Simulation summary

With HSE06, we obtain for Ca replacing Ta (Ca_Ta) in M'-type YTaO₄ (on 1 of 4 sublattice sites) a theoretical largest energy gap near the Fermi level of 3.183 eV, a theoretical occupied-unoccupied gap of 0.000 eV, a total magnetic moment per cell of 3 μB and a maximum spin magnetic moment on a single atom of 0.687 μB. As measured, YTaO4 (P2/c) has an optical gap of 5.1 eV (at an unstated temperature, from absorption and luminescence, on a powder).
Calculations on ZrTi2Sn2S10 (space group P3m1) with DD-r²SCANH yield a theoretical largest energy gap near the Fermi level of 1.215 eV and a theoretical occupied-unoccupied gap of 1.215 eV.
Calculations on MgZn₅O₆ (space group Pm) with DD-RSH-CAM yield a theoretical largest energy gap near the Fermi level of 4.340 eV and a theoretical occupied-unoccupied gap of 4.340 eV.
With HSEsol, we obtain for W substituting for Mo (site 1 of 2) in alpha-NiMoO4 (space group C2/m) (1 in 4) a theoretical largest energy gap near the Fermi level of 4.158 eV, a theoretical occupied-unoccupied gap of 4.158 eV, a total magnetic moment per cell of 8 μB and a maximum spin magnetic moment on a single atom of 1.739 μB. Experimentally, undoped NiMoO4 (C2/m) has a band gap of 2.2 eV.
With HSE06, we obtain for Re replacing Ta (Re_Ta) (3-fold site) in hexagonal perovskite Ba₅Ta₄O₁₅ (on 1 of 4 sublattice sites) (remark: doubtful: the run may have ended in a false, metastable or unconverged electronic or spin state) a theoretical largest energy gap near the Fermi level of 2.180 eV and a theoretical occupied-unoccupied gap of 0.000 eV. Experiment gives undoped Ba5Ta4O15 (P-3m1) a band gap of 3.98 eV (powder, UV-vis diffuse reflectance).
With HISS, we obtain for the neutral N vacancy (V_N) in H₂HgNCl (space group Pmma) (40 atoms/cell) a theoretical largest energy gap near the Fermi level of 1.635 eV, a theoretical occupied-unoccupied gap of 1.166 eV, a total magnetic moment per cell of 1 μB and a maximum spin magnetic moment on a single atom of 0.114 μB.
With HSE06, we obtain for a neutral P vacancy (site 3 of 3) in Al2B2P3Sb (space group R3m) (32-atom cell) a theoretical largest energy gap near the Fermi level of 0.636 eV, a theoretical occupied-unoccupied gap of 0.636 eV, a total magnetic moment per cell of 1 μB and a maximum spin magnetic moment on a single atom of 0.320 μB.
Calculations on the neutral Mg vacancy (V_Mg) (site 3 of 3) in Mg₃InAlO₆ (space group R3m) (33 atoms/cell) with PBEsol yield a theoretical largest energy gap near the Fermi level of 2.314 eV and a theoretical occupied-unoccupied gap of 0.000 eV.
With HISS, we obtain for neutral antisite Pb on the Sn sublattice (Pb_Sn) (site 3 of 3) in Pb₄Sn₃S₅Se₂ (space group Cm) (42 atoms/cell) a theoretical largest energy gap near the Fermi level of 0.463 eV and a theoretical occupied-unoccupied gap of 0.463 eV.
With TPSSh, we obtain for α-PbO2-type GeO₂ a theoretical largest energy gap near the Fermi level of 3.399 eV and a theoretical occupied-unoccupied gap of 3.399 eV. As measured, GeO2 (rutile, P42/mnm) has a band gap of 4.68 eV.
With HSE06, we obtain for ordered Sn₀.₂₅Ge₀.₇₅O₂ (space group Pmmm) a theoretical largest energy gap near the Fermi level of 3.217 eV and a theoretical occupied-unoccupied gap of 3.217 eV.
Calculations on a neutral Fe vacancy in K2FeGeTe4 (space group I-42m) (32-atom cell) with HSE06 (remark: doubtful) yield a theoretical largest energy gap near the Fermi level of 0.770 eV and a theoretical occupied-unoccupied gap of 0.770 eV.
Calculations on a neutral B vacancy in Al2BAs3 (space group I-4m2) (30-atom cell) with LAK yield a theoretical largest energy gap near the Fermi level of 1.584 eV and a theoretical occupied-unoccupied gap of 0.000 eV.
With HSE06, we obtain for Ge replacing Sb (Ge_Sb) in La₃SbO₃ (space group C2/m) (16.7% Ge-doped) (remark: doubtful: a missing or small moment may come from starting with too little spin, or none) a theoretical largest energy gap near the Fermi level of 0.870 eV, a total magnetic moment per cell of 0.000 μB and a maximum spin magnetic moment on a single atom of 0.000 μB.
With r²SCAN+rVV10, we obtain for Cd replacing In (Cd_In) in BaInCrF₆ (space group P3m1) (on 1 of 6 sublattice sites) a theoretical largest energy gap near the Fermi level of 1.060 eV and a theoretical occupied-unoccupied gap of 0.969 eV.
Calculations on ordered Mg₀.₂₅Zn₀.₇₅O (space group Cc) with HSE06 yield a theoretical largest energy gap near the Fermi level of 3.115 eV and a theoretical occupied-unoccupied gap of 3.115 eV. As measured, Mg0.25Zn0.75O (alloy, P63mc) has a band gap of 3.83 eV (film, optical absorption).
With r²SCAN, we obtain for Ge replacing O (Ge_O) in scheelite LuVO₄ (on 1 of 16 sublattice sites) a theoretical largest energy gap near the Fermi level of 1.492 eV and a theoretical occupied-unoccupied gap of 0.452 eV. Experimentally, undoped LuVO4 (I41/amd) has a band gap of 3.76 eV (optical absorption).
With HSEsol, we obtain for Sn replacing Ge (Sn_Ge) in β-SrGeP₂O₈ (on 1 of 4 sublattice sites) a theoretical largest energy gap near the Fermi level of 6.395 eV and a theoretical occupied-unoccupied gap of 6.395 eV.
Calculations on C replacing N (C_N) in biphosphammite (H₆PNO₄) (on 1 of 4 sublattice sites) with PBEsol+D3(BJ) yield a theoretical largest energy gap near the Fermi level of 5.435 eV and a theoretical occupied-unoccupied gap of 0.000 eV. Experiment gives undoped H6PNO4 (I-42d) an optical gap of 6.8 eV (approximate one-photon absorption edge).
Calculations on Li₂AcBS₄ (space group I-42m) with M06-2X yield a theoretical largest energy gap near the Fermi level of 5.216 eV and a theoretical occupied-unoccupied gap of 5.216 eV.
With PBEsol, we obtain for Se replacing Mg (Se_Mg) in karrooite (MgTi₂O₅) (on 1 of 6 sublattice sites) a theoretical largest energy gap near the Fermi level of 1.840 eV and a theoretical occupied-unoccupied gap of 0.866 eV. In the lab, undoped MgTi2O5 (Cmcm) shows a band gap of 3.6 eV (298 K).
With GW (G0W0@r²SCAN), we obtain for a neutral F self-interstitial (Fᵢ) in K₂IrF₆ (space group P-3m1) (27 atoms/cell) (remark: doubtful) a theoretical largest energy gap near the Fermi level of 3.659 eV.
Calculations on Mg₂CdSn₃O₆ (space group P1) with HSE06+D3(BJ) yield a theoretical largest energy gap near the Fermi level of 2.541 eV and a theoretical occupied-unoccupied gap of 2.541 eV.
Calculations on Cs₂KInCl₆ (space group Fm-3m) with HSE12s yield a theoretical largest energy gap near the Fermi level of 5.294 eV and a theoretical occupied-unoccupied gap of 5.294 eV.
Calculations on Fr₄ZnP₂ (space group R-3m) with DD-r²SCANH yield a theoretical largest energy gap near the Fermi level of 1.507 eV and a theoretical occupied-unoccupied gap of 1.507 eV.
Calculations on a neutral Se vacancy in Hf2ZrS4Se2 (space group P-3m1) (36-atom cell) with HSE06+D3(BJ) (remark: doubtful: the moment doesn't fit the electron count, so bands are partly filled on this k-mesh) yield a theoretical largest energy gap near the Fermi level of 0.242 eV, a theoretical occupied-unoccupied gap of 0.000 eV, a total magnetic moment per cell of 1.5 μB and a maximum spin magnetic moment on a single atom of 0.203 μB.
With GW (G0W0@r²SCAN), we obtain for ordered Al₂Ge₀.₅Si₀.₅O₅ (space group Amm2) a theoretical largest energy gap near the Fermi level of 7.677 eV and a theoretical occupied-unoccupied gap of 7.677 eV.
With HSE06, we obtain for Sn replacing Bi (Sn_Bi) in Cs₂InBiI₆ (space group R-3) (on 1 of 4 sublattice sites) a theoretical largest energy gap near the Fermi level of 0.726 eV and a theoretical occupied-unoccupied gap of 0.000 eV.
With HISS, we obtain for Lu replacing Y (Lu_Y) in zircon-type YVO₄ (on 1 of 6 sublattice sites) a theoretical largest energy gap near the Fermi level of 5.309 eV and a theoretical occupied-unoccupied gap of 5.309 eV. Measurements on undoped YVO4 (I41/amd) find a band gap of 3.5 eV.
Calculations on CdZnSSe (space group Pmn21) with LDA yield a theoretical largest energy gap near the Fermi level of 0.900 eV and a theoretical occupied-unoccupied gap of 0.900 eV. In the lab, Cd0.5Zn0.5S0.5Se0.5 (wurtzite, P63mc) shows a band gap of 2.45 eV (film, 300 K, optical transmission).
With HSEsol, we obtain for InGaAlN3 (space group Cc) a theoretical largest energy gap near the Fermi level of 2.843 eV and a theoretical occupied-unoccupied gap of 2.843 eV.
With rev-vdW-DF2, we obtain for P substituting for Se (site 1 of 2) in Pb7S3Se2Te2 (space group P1) (1 in 4) a theoretical largest energy gap near the Fermi level of 0.475 eV and a theoretical occupied-unoccupied gap of 0.000 eV.